Task: estimate the PBEsol result for SrVSbO6 (space group Cm, #8).
Answer: mean atomic volume 13.9 A^3/atom

Q: What does r2SCAN+rVV10 give for Au2FeCoF12 (space group P-1, #2)?
A: The mean atomic volume is 12.9 A^3/atom.

Task: estimate the PBEsol result for Zr2PdSi2 (space group Immm, #71).
Answer: mean atomic volume 16.6 A^3/atom

Task: estimate the SevenNet-0 (machine-learned potential) result for Ge4N4SO (space group Cm).
Answer: mean atomic volume 15.0 A^3/atom

Task: estimate the PBEsol result for La2Ni2GeAs (space group Amm2, #38).
Answer: mean atomic volume 20.2 A^3/atom

Task: estimate the r2SCAN+D3(BJ) result for ZrTiS4 (space group P2/m, #10).
Answer: mean atomic volume 20.9 A^3/atom

Task: estimate the OFR2 result for NbCrMo (space group Imma).
Answer: mean atomic volume 15.2 A^3/atom

In experiments on NiTiO3 (R-3), the volume is 10.11 Å³/atom (diffraction).
Q: What does rigid-ion Morse (force field) give for ilmenite-type NiTiO3 (remark: not the ground state)?
A: The mean atomic volume is 10.4 A^3/atom.

Task: estimate the PBEsol result for Y3RhIn3Ge2 (space group P-62m, #189).
Answer: mean atomic volume 21.3 A^3/atom

Task: estimate the PBEsol result for Ba2SrAg (space group R3m, #160).
Answer: mean atomic volume 48.6 A^3/atom

Task: estimate the SevenNet-l3i5 (machine-learned potential) result for BeZn4Te5 (space group I-4).
Answer: mean atomic volume 28.2 A^3/atom

Q: What does r2SCAN give for AlInO2 (space group I4mm, #107)?
A: The mean atomic volume is 15.0 A^3/atom.

Task: estimate the PBEsol result for LaSeCl (space group Pnma, #62).
Answer: mean atomic volume 24.3 A^3/atom

As measured, ZnTeO3 (Pbca) has a volume of 14.46 Å³/atom (diffraction).
Q: What does N12 give for ZnTeO3 (space group Pnma, #62)?
A: The mean atomic volume is 11.9 A^3/atom.

Task: estimate the PET-OMat-S (machine-learned potential) result for TiNiSi-type YPdAl.
Answer: mean atomic volume 20.0 A^3/atom

Task: estimate the PBEsol result for MgCd3S4 (space group P-4m2, #115).
Answer: mean atomic volume 24.1 A^3/atom

Q: What does PBEsol give for Rb3LiAg2Bi2 (space group Pm, #6)?
A: The mean atomic volume is 35.2 A^3/atom.

In the lab, PdSe2 (Pbca) shows a volume of 21.20 Å³/atom (diffraction).
Q: What does HISS give for PdSe2 (space group Pa-3)?
A: The mean atomic volume is 19.9 A^3/atom.

Q: What does MACE-MPA-0 (machine-learned potential) give for Sc3Pt2Ga3 (space group P-62m, #189)?
A: The mean atomic volume is 18.6 A^3/atom.

Task: estimate the PBEsol result for CoPt4Ni4 (space group I4/mmm, #139).
Answer: mean atomic volume 12.7 A^3/atom

Task: estimate the PET-OMAD-S (machine-learned potential) result for Sc3Ru2Ga (space group P4/mmm).
Answer: mean atomic volume 16.7 A^3/atom

Task: estimate the PET-OMAD-S (machine-learned potential) result for Sc5ZrRh6 (space group Cmmm, #65).
Answer: mean atomic volume 16.4 A^3/atom

Q: What does r2SCAN give for HfZr3Pt4Al2Bi2 (space group C2, #5)?
A: The mean atomic volume is 21.4 A^3/atom.

Q: What does PBEsol give for Ag3PTe4 (space group Pmn21, #31)?
A: The mean atomic volume is 29.5 A^3/atom.